First-principles data

| Formula | Space group | Case | Method | Remark | Result | observed |
|---|---|---|---|---|---|---|
| Cu4 Hf3 Sn4(221) slab | P-43m | - | r²SCAN | - | surface energy γ 1.46 J m⁻² | - |
| Al1 Ir1 Y6 | Pmc2_1 | - | r²SCAN | - | computed bandgap 0.00 eV | - |
| TlTmHfSe4 | P-1 | - | r²SCAN+rVV10 | 4f moments left out | total magnetic moment per atom 0.00 μ_B/atom | - |
| Ge1 Pd3 | Pnma | - | r²SCAN | - | E_form -0.44 eV atom⁻¹ | - |
| B3 Ba2 K1 La2 O9 Te1 | C222_1 | - | r²SCAN+rVV10 | - | computed bandgap 3.17 eV | - |
| N1 Sn1 Ti2(10-10) slab | P6_3/mmc | - | r²SCAN | - | surface energy γ 1.22 J m⁻² | - |
| Eu1 Hg1 P2 Sn2 | P-3m1 | - | r²SCAN+rVV10 | the magnetic order is undecided | maximum local magnetic moment 6.77 Bohr magnetons; saturation magnetisation μ_0M_s 0.53 T; spin polarization ratio at the Fermi energy (absolute value) 21 %; energetic preference for ferromagnetism over the lowest-lying alternative ordering 0.0 meV per magnetic atom | - |
| Ag1 Au6 O14 Sc7 | P-1 | - | HSE | - | computed bandgap 3.10 eV | - |
| As2 Ra1 Sn1(112) slab | I4/mcm | - | r²SCAN+rVV10 | - | surface energy γ 0.62 J m⁻² | - |
| NiSeO3 (nickel(II) selenite) | Pnma | - | r²SCAN+U+rVV10 | - | computed smallest valence-to-conduction band separation at the same k-point 3.43 eV; computed fundamental gap including spin–orbit effects 3.40 eV | - |
| Sm2MnRhO6 | P-1 | - | r²SCAN+U | 4f levels left out | computed smallest valence-to-conduction band separation at the same k-point 0.70 eV | - |
| Cs1 Sb1 Sc2 Te2(01-12) slab | P-3m1 | - | r²SCAN | - | surface energy γ 0.29 J m⁻² | - |
| cubic magnesium dioxide | - | - | HSE | - | computed smallest valence-to-conduction band separation at the same k-point 6.51 eV | MgO2 (Pa-3): optical gap 4.41 eV (nanostructure, UV-Vis absorption) |
| As4 Be1 Ga2 Sn1 | I-42m | - | r²SCAN | - | density ρ 5.23 g/cc; decomposition energy ΔEd (compound minus competing phases) -2 meV per atom; atomisation energy per atom 3.38 eV atom⁻¹ | - |
| Fe2Mo3O12 (iron(III) molybdate) | R-3 | (01-12) surface plane, slab: large | the study of adsorption in HSE06 (starting from r²SCAN's structures) | - | energy of adsorption of OH from the Heyd–Scuseria–Ernzerhof (HSE06) functional 2.49 eV | - |
| AlP (aluminum monophosphide) | P2/m | neutral vacant aluminum site | r²SCAN | - | vacancy-induced change in total magnetic moment 1 Bohr magnetons | - |
| Bi1 C3 Ti4 | P6_3/mmc | - | r²SCAN | - | bulk elastic modulus 162 GPa | - |
| Bi2 Hf4 N3 | R-3m | - | r²SCAN | - | density ρ 12.48 g/cc; atomisation energy per atom 6.20 eV atom⁻¹; total DOS at the Fermi energy 0.308 per eV per atom | - |
| In2 N4 Si1 Zn1 | Pmn2_1 | - | r²SCAN | - | density ρ 6.17 g/cc; decomposition energy ΔEd (compound minus competing phases) 36 meV per atom; atomisation energy per atom 4.25 eV atom⁻¹ | - |
| N13 Ti12(0001) slab | P-3m1 | - | r²SCAN+rVV10 | - | surface energy γ 0.37 J m⁻² | - |
| In6 O18 Te1 W2(11-21) slab | P321 | - | r²SCAN | - | surface energy γ 1.12 J m⁻² | - |
| Co1 La1 Y2 | Pnma | - | r²SCAN | - | maximum local magnetic moment 0.03 Bohr magnetons; saturation magnetisation μ_0M_s 0.02 T; spin polarization ratio at the Fermi energy (absolute value) 46 % | - |
| Ca1 Ge1 Ir2 Si2 Y2(010) slab | Cmcm | - | r²SCAN | - | surface energy γ 1.00 J m⁻² | - |
| infinite-layer LaNiO2 | - | neutral vacant oxygen site, μ_O at the O-rich limit | r²SCAN | - | ΔEf 4.86 eV | - |